Calculated properties

Ca2MgPd3As4 (P-4m2, No. 115), gold substitutional on palladium (Au_Pd) (4-fold site), 1 in 12 by r²SCAN -> average DOS within approximately ±0.4 eV of the Fermi level 0.343 states/eV per atom
Co2FeSi (Fm-3m) by SOGGA -> average DOS within approximately ±0.4 eV of the Fermi level 1.113 states/eV per atom, degree of spin polarisation around EF -66.67 %, largest single-site spin moment (m_max) 2.714 μ_B; vs experiment: ordered moment = 2.6 μB (L2_1 full Heusler, for Fe, 300 K, XMCD at L2)
Ta5BGe3 (P63/mcm, No. 193), neutral tantalum vacancy (V_Ta) (17-fold site), 36-atom cell by r²SCAN -> average DOS within approximately ±0.4 eV of the Fermi level 0.386 states/eV per atom
La2CuAl6Si4 (R-3m, No. 166) by HSE06 -> average DOS within approximately ±0.4 eV of the Fermi level 0.240 states/eV per atom
ordered PtCoSi0.5Ge0.5 (P4mm, No. 99), nickel substitutional on cobalt (Ni_Co), 12.5% Ni by r2SCAN+rVV10 -> average DOS within approximately ±0.4 eV of the Fermi level 0.518 states/eV per atom, degree of spin polarisation around EF -55.55 %, net spin magnetisation per cell 5.572 μ_B, largest single-site spin moment (m_max) 1.428 μ_B
Ti5VGa6 (Immm, No. 71) by PBEsol -> average DOS within approximately ±0.4 eV of the Fermi level 0.688 states/eV per atom
TiCuAl (I4mm, No. 107), silver substitutional on copper (Ag_Cu), 1 in 9 by optB88-vdW -> average DOS within approximately ±0.4 eV of the Fermi level 0.697 states/eV per atom
Ta5Ti (P-6m2, No. 187) by PBEsol -> average DOS within approximately ±0.4 eV of the Fermi level 1.118 states/eV per atom
Zr4FeNi (I422, No. 97), lithium substitutional on nickel (Li_Ni), 1 in 4 by r²SCAN -> average DOS within approximately ±0.4 eV of the Fermi level 1.090 states/eV per atom
LaPd2Ge (Pnma) by PBEsol -> average DOS within approximately ±0.4 eV of the Fermi level 0.421 states/eV per atom
Ni3Sn-type Ni3In, palladium substitutional on indium (Pd_In), 1 in 6 by HSE06 (remark: doubtful: the cells may be in different spin or electronic states, so their differences needn't come from the stated change) -> average DOS within approximately ±0.4 eV of the Fermi level 0.273 states/eV per atom, degree of spin polarisation around EF -17.90 %, net spin magnetisation per cell 14.98 μ_B, largest single-site spin moment (m_max) 0.925 μ_B
Y2HfN3 (I4/mmm, No. 139), lanthanum substitutional on yttrium (La_Y), 1 in 10 by PBEsol -> average DOS within approximately ±0.4 eV of the Fermi level 0.186 states/eV per atom
MgY2CoC (P4/mmm, No. 123) by HISS -> average DOS within approximately ±0.4 eV of the Fermi level 0.401 states/eV per atom, Hill shear modulus 55.08 GPa, isotropic Young's modulus in the Voigt–Reuss–Hill (VRH) scheme 139.4 GPa, C11 193.9 GPa, C12 21.77 GPa, C13 43.97 GPa
WCr4Al (F-43m, No. 216), neutral tungsten vacancy (V_W), 24-atom cell by LDA -> average DOS within approximately ±0.4 eV of the Fermi level 0.816 states/eV per atom
Ir2Co3 (I4/mmm, No. 139), palladium substitutional on iridium (Pd_Ir), 1 in 10 by HSE06 (remark: doubtful: the cells may be in different spin or electronic states, so their differences needn't come from the stated change) -> average DOS within approximately ±0.4 eV of the Fermi level 0.486 states/eV per atom, degree of spin polarisation around EF -8.37 %, net spin magnetisation per cell 34.93 μ_B
Heusler TiCo2Al by optB88-vdW -> average DOS within approximately ±0.4 eV of the Fermi level 0.578 states/eV per atom, degree of spin polarisation around EF 42.67 %, largest single-site spin moment (m_max) 0.580 μ_B; vs experiment: ordered moment = 0.35 μB (for Co)
SmRh2Si2 (Fmmm, No. 69) by HSE06 (remark: doubtful) -> average DOS within approximately ±0.4 eV of the Fermi level 0.319 states/eV per atom, degree of spin polarisation around EF 1.15 %
Sc3Zn2In (P4/mmm, No. 123), tungsten substitutional on scandium (W_Sc) (8-fold site), 1 in 12 by mBEEF -> average DOS within approximately ±0.4 eV of the Fermi level 0.634 states/eV per atom
SrZnGa2Sn (Imm2, No. 44), neutral gallium vacancy (V_Ga) (5-fold site), 25-atom cell by r²SCAN -> average DOS within approximately ±0.4 eV of the Fermi level 0.285 states/eV per atom
CaMg5Sc4 (P4/mmm, No. 123) by HSE06 -> average DOS within approximately ±0.4 eV of the Fermi level 0.746 states/eV per atom
Ba2TiRuO6 (P4/mmm), neutral Ru vacancy, 40-atom cell by r2SCAN-L -> average DOS within approximately ±0.4 eV of the Fermi level 0.405 states/eV per atom
Mg3Y3PdCuAl (P3, No. 143), neutral interstitial yttrium (Y_i), 27-atom cell by HISS -> average DOS within approximately ±0.4 eV of the Fermi level 0.477 states/eV per atom
TiTa2Nb3Ru6 (I4mm, No. 107), neutral titanium-on-niobium antisite defect (Ti_Nb) (next to 1 Nb, 8 Ru, 1 Ta and 4 Ti), 24-atom cell by r²SCAN (remark: doubtful: the average over energy may be far from the value at the Fermi level itself, and can even change the other way) -> average DOS within approximately ±0.4 eV of the Fermi level 0.665 states/eV per atom
FeW7B4 (Imma), middle pair by HSE06 -> average DOS within approximately ±0.4 eV of the Fermi level 0.356 states/eV per atom, degree of spin polarisation around EF -5.94 %, net spin magnetisation per cell 5.211 μ_B, largest single-site spin moment (m_max) 3.029 μ_B
Sr2ScPd7P3 (I-4m2, No. 119) by r²SCAN -> average DOS within approximately ±0.4 eV of the Fermi level 0.390 states/eV per atom
CaPd4Al6 (P-6m2, No. 187), neutral interstitial aluminum (Al_i), 33-atom cell by r²SCAN -> average DOS within approximately ±0.4 eV of the Fermi level 0.301 states/eV per atom
Ba2TiNbO6 (P4/mmm, No. 123) by r²SCAN -> average DOS within approximately ±0.4 eV of the Fermi level 0.224 states/eV per atom
Sc5SbTe4 (I4/m, No. 87), neutral carbon interstitial (C_i), 30-atom cell by PBEsol -> average DOS within approximately ±0.4 eV of the Fermi level 0.568 states/eV per atom
La4PtSeS2 (P2/m, No. 10), neutral lanthanum vacancy (V_La) (next to 1 Pt, 3 S and 2 Se), 32-atom cell by GAM -> average DOS within approximately ±0.4 eV of the Fermi level 1.240 states/eV per atom
CrRu2Zn (P4/mmm), Mg substituting for Zn, 12.5% Mg by PBEsol -> average DOS within approximately ±0.4 eV of the Fermi level 0.869 states/eV per atom, degree of spin polarisation around EF 10.59 %, largest single-site spin moment (m_max) 0.387 μ_B
UNi2Al3 (Cmmm, No. 65), neutral nickel-on-uranium antisite defect (Ni_U), 36-atom cell by rVV10 -> average DOS within approximately ±0.4 eV of the Fermi level 0.970 states/eV per atom, degree of spin polarisation around EF 8.92 %, net spin magnetisation per cell 1.658 μ_B, largest single-site spin moment (m_max) 1.734 μ_B
In6Se3S2 (C2/m) by optB88-vdW -> average DOS within approximately ±0.4 eV of the Fermi level 0.221 states/eV per atom